We ran GGA-PBE on Ti3O5 in C2/m (compare: mixture) and found that its band-gap energy calculated with the Perdew–Burke–Ernzerhof functional is 0.00 eV.
When Pt2YSi2 in P4/nmm (compare: elements) is calculated with GGA-PBE, the band-gap energy calculated with the Perdew–Burke–Ernzerhof functional is 0.00 eV. Experimentally, it has a band gap of 0 eV (a metal, no gap).
We ran GGA-PBE on HgPb2F6 in P-62c (compare: mixture) and found that its band-gap energy calculated with the Perdew–Burke–Ernzerhof functional is 2.44 eV.